Simulation summary

* Na4MgIn2TiSe2S6 (#12): HSE06 ΔEf -1.18 eV/atom
* MgSnP2 (#14): r²SCAN calculated Eg 1.26 eV
* YMoSe3 (C2/m): r²SCAN+rVV10 ΔEf -1.36 eV/atom
* MnSnVO6 (#13): r²SCAN+U volume 10.6 Å3/atom
* NbNiGe (#62): r²SCAN crystal density 8.78 g cm⁻³, energy relative to the most stable decomposition products -99 meV atom⁻¹, cohesive energy 5.50 eV/atom, density of states at the Fermi level 0.54 per eV per atom
* BaC2O4·H2O (C2/m): r²SCAN+rVV10 volume 11.4 Å3/atom; vs experiment: volume = 11.55 Å³/atom (293 K, diffraction)
* Sc2Si2N4Se (#61): r²SCAN+rVV10 crystal density 3.87 g cm⁻³, energy relative to the most stable decomposition products 92 meV atom⁻¹, cohesive energy 6.08 eV/atom
* L10 PtHg: r²SCAN ΔEf -0.01 eV/atom
* bismuthyl fluoride (#57): r²SCAN elastic shear modulus 30 GPa, Young's modulus of elasticity 78 GPa
* pentatitanium trisilicide (#140): r²SCAN crystal density 4.43 g cm⁻³, energy relative to the most stable decomposition products 27 meV atom⁻¹, cohesive energy 5.45 eV/atom, density of states at the Fermi level 0.58 per eV per atom; vs experiment: Ti5Si3 (P63/mcm): density = 4.32 g/cm³ (pycnometry)
* CoPtGa2O6 (Ibca): r²SCAN+U volume 10.4 Å3/atom
* Ta30Ir7Cu3 (Pmmm), compare: mixture: PBEsol volume calculated with the PBEsol functional 16.59 Å3/atom, PBEsol formation enthalpy ΔHf at 0 K -0.304 eV/atom
* Pt6InTe10 (#194), no spin: r²SCAN+rVV10 volume 24.3 Å3/atom
* Zn2Ga3MoO8 (#17): r²SCAN crystal density 6.31 g cm⁻³, cohesive energy 4.78 eV/atom
* HfMnAs (#62): r²SCAN ΔEf -0.76 eV/atom
* Al7O2F17 (C2): r²SCAN volume 9.7 Å3/atom
* ZrSnGeO6 (#29): r²SCAN+U+rVV10 calculated direct band gap 3.04 eV
* CdSn3As2 (P3m1): r²SCAN+rVV10 magnetization M 0.00 Bohr magnetons per atom
* vanadium(III) oxide bromide (#59): r²SCAN+rVV10 ΔEf -2.00 eV/atom
* lithium aluminum hexafluoride (#165): r²SCAN0 ΔEf -3.57 eV/atom; vs experiment: Li3AlF6 (B): formation enthalpy = -808.7 kcal/mol (298 K)
* FeTa3N6 (P-1): r²SCAN ΔEf -0.99 eV/atom
* CoNiGe (P63/mmc): r²SCAN crystal density 9.05 g cm⁻³, energy relative to the most stable decomposition products 44 meV atom⁻¹, cohesive energy 4.55 eV/atom, density of states at the Fermi level 0.24 per eV per atom
* Ti5CN4 (#87): r²SCAN ΔEf -1.77 eV/atom
* RbNdNb2O6 (P-1), no spin: r²SCAN ΔEf -2.91 eV/atom